| crystal | method | strong-absorption edge at α = 10 × 10⁴ cm⁻¹ [eV] | reflectance at 589 nm [%] | real part of the complex refractive index at 589 nm | imaginary part of the refractive index at 589 nm | real part of the complex refractive index at 193 nm | imaginary part of the refractive index at 193 nm | observed |
|---|---|---|---|---|---|---|---|---|
| matlockite-type BiOBr | MN15 | 5.741 | 15.32 | 2.286 | 0.000 | 3.429 | 0.895 | BiOBr (layered BiOBr, P4/nmm): refractive index 2.2 (nanostructure, at 1550 nm, in the basal plane, spectral ellipsometry) |